Within GGA-PBEsol, MoRu₂Ni₂ [#107] is found to have a lowest optical phonon frequency at Γ (imaginary shown as negative) of 115.1 cm⁻¹.

ZnTlF₃ [#221] was studied in GGA-PBEsol, where its relative permittivity εr (electronic contribution, averaged over directions) equals 3.547, its long-wavelength refractive index n∞ averaged over polarisation directions equals 1.883 and its birefringence n∥ − n⊥ relative to the optic axis equals 0.000.

C15 ZrNi₂ was studied in MACE-MPA-0 (machine-learned potential), where its volume equals 14.0 Å³ per atom. Experimentally, it has a volume of 13.84 Å³/atom (diffraction).

Within MACE-MPA-0 (machine-learned potential), LaY₃Ni₄ [#8] is found to have a bulk modulus B of 71 GPa.

LaPd₂Cd [#166] was studied in rSCAN, where its formation enthalpy equals -0.72 eV/atom.

LaO₂ [#141] was studied in TASK, where its D(E) averaged from about 0.2 eV below to about 0.2 eV above EF equals 1.351 states/eV per atom.

LaScSe₂O₂ [#41] was studied in HSE, where its volume equals 18.7 Å³ per atom.

ZnHfN₂ [#156] was studied in r²SCAN, where its formation enthalpy equals -1.25 eV/atom.